- (11-20)-oriented AuInZr surface [P63mc], d_slab = 6.9 Å: HSE (remark: doubtful: it includes the strain energy of another functional's geometry) surface energy 1.6 J/m2
- Ca2InZn3 [Cm], Hg_In center, 1 out of 4: PET-MAD-S 1.6 (machine-learned potential) substitution energy 0.0 eV
- (100)-oriented Ag3RbSe2 surface [C2/m], d_slab = 15.0 Å: r²SCAN+SOC (remark: doubtful: it includes the strain energy of another functional's geometry) surface energy 0.5 J/m2
- BiCCaLa2 [P4/mmm], B_C center, B doping level: 25%: r²SCAN lattice constant a 5.245 Å, lattice constant c 5.102 Å, mean distance from the doped site to its 6 nearest neighbours 2.644 Å, change in volume per atom 1.673 %
- (100)-oriented Co5Ti surface [Cmmm], d_slab = 7.0 Å: DFT-LDA (remark: doubtful: it includes the strain energy of another functional's geometry) surface energy 3.2 J/m2
- zinc-blende InSb [F-43m], Pd_In center, 1 out of 16: sX-LDA (remark: doubtful) net spin moment of the cell 1 μB, largest spin moment on one atom 0.143 μB
- Au3Ga2Y [P-1], neutral Va_Ga center (next to 5 Au), pure-element reservoirs, 24-atom supercell: DFT-LDA (remark: doubtful: it includes the strain energy of another functional's geometry) formation energy 1.6 eV
- cristobalite-type GeO2 [P41212], Ga_Ge center, 1 out of 8: OFR2 (remark: doubtful: it includes the strain energy of another functional's geometry) substitution energy 2.0 eV
- NaCaP [F-43m], (110) surface, 9.5 Å film: HSE electron affinity 2.3 eV
- RuRhNi2Cu8 [I4/mmm]: DFT-LDA density of states within about 0.4 eV of the Fermi level 0.906 states/eV per atom, largest spin moment on one atom 0.000 μB
- Al4Ni2RhRu [P4/mmm], Co_Ru center, 1 out of 4: r²SCAN (remark: doubtful) net spin moment of the cell 2.962 μB
- Au4BaLa, (11-20) film, around 7 Å in thickness, indices relative to the ordered structure's axes, outermost Au exchanged for Pt: HSE calculated band gap 0.0 eV
- CuLaNi4 [F-43m], Co_Cu center, 1 out of 4: HSE density of states within about 0.4 eV of the Fermi level 0.397 states/eV per atom, spin polarisation near the Fermi level -59.15 %, net spin moment of the cell 8.29 μB, largest spin moment on one atom 1.932 μB
- CuP2BiSe6 [R-3]: rev-vdW-DF2 volume 25 Å³/atom; vs expt.: CuP2BiSe6 (P-31c): volume 24.57 Å³/atom (293 K, diffraction)
- Bi4Sb2Se4Te5 [Cm], sheet, 2 monolayers: rVV10 (remark: doubtful) electron affinity 4.9 eV
- Ir4Sn7Zn [Amm2], middle dopant pair: r²SCAN shortest distance between the two Zn atoms 4.457 Å
- (101)-oriented CaPd4Sn2 surface [I4/mcm], d_slab = 11.6 Å: HSE calculated band gap 0.0 eV
- (10-10)-oriented GaOSc3 surface [P63/mmc], d_slab = 5.3 Å: HSEsol work function 4.0 eV
- MgSc3Ni2 [P4/mmm], Ca substituting for Mg, 25% Ca: WC density of states within about 0.4 eV of the Fermi level 0.852 states/eV per atom
- AlCoLa [Pbcm], Rh_Co center, 1 out of 8: GGA-PBEsol substitution energy -1.2 eV
- Co4FeMn3 [Pmm2]: GGA-PBEsol density 9.429 g/cm³, mean distance to the nearest neighbour 2.392 Å, lattice constant a 2.432 Å, lattice constant b 3.882 Å, lattice constant c 8.515 Å, mean distance from Fe to its 12 nearest neighbours 2.428 Å
- CaCdCs2I6, (10-10) film, thickness ≈ 7 Å, Br substituted for the outermost I: HISS ionization energy 6.4 eV
- ordered RhIn0.2Al0.8 [P4/mmm], Zn_Al center (site 1 of 2), 1 out of 16: rev-vdW-DF2 density of states within about 0.4 eV of the Fermi level 0.257 states/eV per atom
- Al2Ga2S2Se3 [Cm]: AM05 (remark: doubtful: it includes the strain energy of another functional's geometry) formation energy -0.6 eV/atom
- TaW5 [C2/m], neutral W vacancy (site 3 of 3), 36-atom cell: HSE density of states within about 0.4 eV of the Fermi level 0.405 states/eV per atom
- (11-20)-oriented BaCu2Ni surface [R3m], d_slab = 8.3 Å: MS0 (remark: doubtful: it includes the strain energy of another functional's geometry) surface energy 0.9 J/m2
- LaMnGe [P4/nmm], neutral Mn vacancy, 24-atom cell, from the pure elements: r²SCAN (remark: doubtful: it relaxed to a cell whose proportions differ from the given one's by over 8%) formation energy 0.7 eV
- PtIn2 [Fm-3m], Hg substituting for In, 1 in 16: HSE substitution energy 0.7 eV
- CdZnO2 [Pna21], (100) surface, 8.8 Å film: GGA-PBEsol electron affinity 5.1 eV
- wurtzite OZn [P63mc], Na_Zn center, 1 out of 18: DD-r²SCANH (remark: doubtful) net spin moment of the cell 0.250 μB, largest spin moment on one atom 0.030 μB
- Al3AsInSb3 [Cm]: HSEsol calculated smallest direct gap 0.990 eV
- AgBi2O6Ru [R3], neutral Cu_i center, supercell size: 30 atoms: GGA-PBEsol (remark: doubtful: the moment doesn't fit the electron count, so bands are partly filled on this k-mesh) density of states within about 0.4 eV of the Fermi level 0.396 states/eV per atom, spin polarisation near the Fermi level -15.04 %, net spin moment of the cell 3.406 μB, largest spin moment on one atom 1.223 μB